DFT results

## TiBe2 (Fd-3m, No. 227), under 9 GPa
PBEsol results
magnetic moment: 0.35 μB/atom

## trigonal Se (P3121, No. 152)
PET-OMat-S+D3(BJ) (machine-learned potential) results
elastic constant C44: 29.98 GPa
Poisson's ratio (Hill average): 0.254
experiment: C44 = 18.3 GPa (single crystal), Poisson's ratio = 0.27 (from measured elastic constants, ultrasonic)

## 15R-ZnS (R3m)
PET-MAD-S 1.6 (machine-learned potential) results
formation energy: -1.02 eV/atom
experiment: ZnS (phase not stated): formation enthalpy = -202.9 kJ/mol (298 K)

## TiZr2HfN4 (Fmmm, No. 69)
PET-MAD-S 1.6 (machine-learned potential) results
volume: 11.5 Å³/atom

## ZrHfN2 (P4/mmm)
PBE results
remark: doubtful: it includes the strain energy of another functional's geometry
formation energy: -1.71 eV/atom

## AlIn2PAs2 (P3m1, No. 156)
HSE06 results
calculated smallest direct gap: 1.174 eV

## Co2PrErSi4 (Immm, No. 71)
PBE results
volume: 16.9 Å³/atom

## ZnHgTe2 (P3m1, No. 156)
mBJ results
calculated smallest direct gap: 0.944 eV